| formula | space group | case | theory | remark | result | measured |
|---|---|---|---|---|---|---|
| InAlPAs | P3m1 | (11-20) surface, 4.1 Å film | HSE06@PBE | - | E_vac − E_CBM 3.43 eV | - |
| K2HgO2 | I4/mmm | (100) surface plane, slab thickness = 3.9 Å | DFT (PBEsol) | - | mean distance to the closest neighbouring atom 2.181 Å; z_max − z_min of the slab's atomic positions 2.783 Å; shortest interatomic distance 1.975 Å | - |
| ordered Al0.75In0.25Sb | P-43m | neutral In vacancy defect (Vac_In), vs. pure elements, 32 atoms/cell | MACE-MPA-0 (machine-learned potential) | - | energy of formation 1.41 eV | - |
| MnFeTe2 | P-3m1 | - | DFT (PBEsol) | - | net magnetic moment μ 1.19 μB/atom | - |
| vacancy-ordered double perovskite Cs2SnCl6 | - | - | r2SCAN meta-GGA | - | computed maximum bandgap in the neighbourhood of the Fermi energy 3.211 eV; computed ε(lowest unoccupied) − ε(highest occupied) 3.211 eV | band gap = 3.9 eV (vacancy-ordered double perovskite) |
| TiVO4 | P21/m | - | DFT (PBEsol) | - | a-axis lattice constant 5.828 Å; b 3.672 Å; unit-cell parameter c 8.947 Å; D_calc 2.825 g/cm3; mean distance to the closest neighbouring atom 1.789 Å; conventional unit cell angle β 91.50 ° | - |
| Li2O | R-3m | (111) biaxial strain, ε_∥ = +2% | r2SCAN meta-GGA | - | a-axis lattice constant 3.291 Å; unit-cell parameter c 7.829 Å | - |
| TiSiCO6 | P2 | - | SevenNet-l3i5 (machine-learned potential) | doubtful: the cell and its end members may not have kept one structure | mixing enthalpy with respect to C222 TiSi2O6 and C222 TiC2O6 -7.784 meV per atom | - |
| RuRhCoAl3 | Amm2 | (010) surface plane, slab thickness = 8.3 Å | DFT (PBEsol) | - | E_surf 2.52 J/m2 | - |
| NbSiC2 | P3m1 | - | r2SCAN meta-GGA | - | density of states within about 0.4 eV of the Fermi energy 0.310 states/eV per atom | - |
| PtNiSi2 | Pmn21 | (100) surface, 3.5 Å film | SevenNet-0 (machine-learned potential) | - | E_surf 1.19 J/m2 | - |
| NaAg3C2O6 | P-3m1 | - | PBEsol+D3 | - | average volume per atom 12.6 Å^3/atom | - |
| Li2NbBiO6 | R-3 | (11-20) surface plane, slab thickness = 7.9 Å | DFT (PBE) | - | E_surf 0.91 J/m2 | - |
| MgGeSi2N4 | I-4 | - | r2SCAN+SOC | doubtful: so small a gap may close between the k-points | computed bandgap 0.05 eV | - |
| GaNO4 | I-4 | (100) surface plane, slab thickness = 4.5 Å | DFT-LDA | - | ionization potential (IP) 8.10 eV | - |
| rocksalt HgTe | Fm-3m | - | DFT (PBE) | - | density of states within about 0.4 eV of the Fermi energy 0.504 states/eV per atom | - |
| ferroselite (FeSe2) | - | (010) surface plane, slab thickness = 14.5 Å | HSE06 hybrid DFT | doubtful | E_vac − E_CBM 4.85 eV | - |
| CrB-type VB | Cmcm | (001) surface plane, slab thickness = 5.9 Å | DFT (PBEsol) | - | vacuum work function 4.09 eV | - |
| rocksalt LiCl | - | (001) surface plane, slab thickness = 5.1 Å | revTPSS | - | ionization potential (IP) 7.21 eV | - |
| BaFe2PAs | I4mm | (100) surface plane, slab thickness = 7.8 Å | RPBE | doubtful | vacuum work function 3.28 eV | - |
| Ge2Si5C | I-4 | (100) surface, 5.3 Å film | SCAN | - | E_vac − E_CBM 4.34 eV | - |
| C | Fmmm | sheet, 2 layers | SCAN | - | vacuum work function 4.29 eV | C (graphene, P63/mmc): work function = 4.34 eV (monolayer, film) |
| In2GaAlN4 | P3m1 | neutral antisite In on the Ga sublattice (In_Ga) (site 2 of 2), vs. pure elements, 48 atoms/cell | DFT (PBEsol) | - | energy of formation 0.97 eV | - |
| TaNbN | P31m | Cl substituting for N (Cl_N) (site 2 of 2), 1 of 9 replaced | DFT (PBEsol) | - | density of states within about 0.4 eV of the Fermi energy 0.511 states/eV per atom | - |
| Hf2ZrTiCl16 | P1 | - | rev-vdW-DF2 | - | average volume per atom 26.3 Å^3/atom | - |
| MnP-type CrP | - | (100) surface plane, slab thickness = 10.6 Å | DFT (PBE) | doubtful: it includes the strain energy of another functional's geometry | E_surf 2.54 J/m2 | - |
| InAlPSb | R3m | neutral Sb vacancy defect (Vac_Sb), vs. pure elements, 28 atoms/cell | AM05 | doubtful: it includes the strain energy of another functional's geometry | energy of formation 0.38 eV | - |
| Li2GaAlO4 | C2221 | - | PW91 | - | computed maximum bandgap in the neighbourhood of the Fermi energy 3.827 eV; computed ε(lowest unoccupied) − ε(highest occupied) 3.827 eV | - |
| CdPt3 | Pm-3m | (111) surface, 9.2 Å film | DFT (PBEsol) | - | vacuum work function 5.11 eV | - |
| elpasolite Cs2NaScF6 | Fm-3m | - | HSE06 hybrid DFT | - | computed bandgap 9.55 eV | - |
| AgPb | Pm-3m | - | r2SCAN meta-GGA | - | density of states within about 0.2 eV of the Fermi energy 0.347 states/eV per atom; mean Fermi velocity ⟨v_F⟩ 11.39 10⁵ m/s | - |
| Hf2VCN2 | Imm2 | (010) surface, 4.4 Å film | r2SCAN+rVV10 | not the ground state; doubtful | density of states within about 0.2 eV of the Fermi energy 0.578 states/eV per atom | - |